{"formula": "Zr5Sb3O", "sg": "P63/mcm", "case": "(11-22) surface", "xc": "r²SCAN", "work function [eV]": 3.74}
{"formula": "SnVO₄", "sg": "Cmmm", "xc": "r²SCAN+U", "calculated least direct gap [eV]": 1.27}
{"formula": "Cu₂GaBSe₄", "sg": "I4̄", "xc": "HSE", "calculated least direct gap [eV]": 2.11}
{"formula": "YSc₅N₆", "sg": "C2/m", "case": "Hf(Y) center", "xc": "a hydrogen-like model (on r²SCAN's band mass)", "remark": "a hydrogen-like estimate", "defect's donor level by HSE06, below the conduction-band bottom [eV]": 0.00, "defect's deepest level by HSE06, from the nearer band edge [eV]": 0.00}
{"formula": "WFe₂ (213̄0)", "sg": "P6₃/mmc", "xc": "r²SCAN", "surface energy [J/m2]": 3.02}
{"formula": "NaBa₄Al₂B₈O₁₈Br₃", "sg": "P4₂nm", "xc": "PBEsol ΔSCF, scaled to measurement", "estimated energy of Ce³⁺'s lowest 4f-5d absorption [eV]": 3.86}
{"formula": "Co₂Ni₃ (107)", "sg": "I4/mmm", "xc": "r²SCAN", "work function [eV]": 4.77}
{"formula": "CaYO(BO₃)", "sg": "Pnma", "xc": "r²SCAN+rVV10", "density [g/cm³]": 3.82, "energy above competing phases [meV/atom]": -2, "cohesive energy [eV/atom]": 6.89}